{"compound": "PaY₃Cs₄S₈", "space_group": "R-3m", "method": "r²SCAN+rVV10", "volume [Å³ per atom]": 28.7}
{"compound": "Sc4ZrO", "space_group": "C2/c", "method": "r2SCAN meta-GGA", "bulk modulus [GPa]": 84}
{"compound": "praseodymium tetraboride", "space_group": "P4/mbm", "method": "r2SCAN meta-GGA", "unscreened plasma energy of the conduction electrons [eV]": 2.92, "smallest principal value of unscreened ħω_p [eV]": 2.60, "energy of the lowest plasmon mode [eV]": 17.36, "solar energy absorption of an opaque layer [%]": 51, "visible light transmittance of a 10 nm film [%]": 50, "spectral width of the hyperbolic regime [eV]": 0.00}
{"compound": "Rb3Co2F9", "space_group": "C2", "method": "r²SCAN+U", "per-atom electron population of the occupied Rb(4p) states": 6.0, "occupied Rb 4p band center relative to the valence band maximum [eV]": -7.05, "per-atom electron population of the occupied Co(3d) states": 6.6, "occupied Co 3d band center relative to the valence band maximum [eV]": -4.20, "per-atom electron population of the occupied F(2p) states": 5.7, "occupied F 2p band center relative to the valence band maximum [eV]": -1.89}
{"compound": "Rh₄NiSi₂", "space_group": "R-3m", "method": "r2SCAN meta-GGA", "bulk modulus [GPa]": 230}
{"compound": "SnV₄SiC₂", "space_group": "P-6m2", "method": "r2SCAN meta-GGA", "average volume of vanadium atoms by Bader partitioning [Å3]": 9.2, "average volume of tin atoms by Bader partitioning [Å3]": 22.0, "average volume of silicon atoms by Bader partitioning [Å3]": 17.3, "average volume of carbon atoms by Bader partitioning [Å3]": 11.1}
{"compound": "Fe₅NbP₆O₂₄", "space_group": "P1", "method": "r²SCAN+U", "45 component of the elastic stiffness tensor in Voigt notation [GPa]": -8.5, "46 component of the elastic stiffness tensor in Voigt notation [GPa]": 1.1, "56 component of the elastic stiffness tensor in Voigt notation [GPa]": 6.0}
{"compound": "Ca7Pd4Sn13", "space_group": "P4/m", "method": "r2SCAN meta-GGA", "volume [Å³ per atom]": 25.4}
{"compound": "Sn₃Au₄AgBa₂", "space_group": "P-4m2", "method": "r2SCAN meta-GGA", "average volume of barium atoms by Bader partitioning [Å3]": 27.0, "average volume of silver atoms by Bader partitioning [Å3]": 21.6, "average volume of gold atoms by Bader partitioning [Å3]": 27.6, "average volume of tin atoms by Bader partitioning [Å3]": 24.0}
{"compound": "CeAcTaN4", "space_group": "Cmcm", "method": "r2SCAN meta-GGA", "calculated minimum direct band gap with spin-orbit coupling [eV]": 0.48}
{"compound": "MgBiSe₂I", "space_group": "C2/m", "method": "r²SCAN+rVV10", "calculated energy gap [eV]": 2.03}
{"compound": "GaIrY", "space_group": "Pnma", "method": "r2SCAN meta-GGA", "calculated band gap with SOC [eV]": 0.00}
{"compound": "Ni₉MnVNb", "space_group": "R3m", "method": "r2SCAN meta-GGA", "spontaneous magnetization [T]": 0.44, "spin polarization P at the Fermi energy [%]": 68}
{"compound": "Rb2Li2PuTe4", "space_group": "C2/m", "method": "r²SCAN+rVV10", "volume [Å³ per atom]": 33.2}
{"compound": "CoTeO₄", "space_group": "P2₁/c", "method": "HSE06 hybrid DFT", "calculated energy gap [eV]": 2.01, "expt.": "band gap = 2.42 eV (dirutile-type monoclinic, optical absorption spectroscopy)"}
{"compound": "Ir₄VTa₃", "space_group": "P2/m", "method": "r2SCAN meta-GGA", "ΔEf [eV atom⁻¹]": -0.62}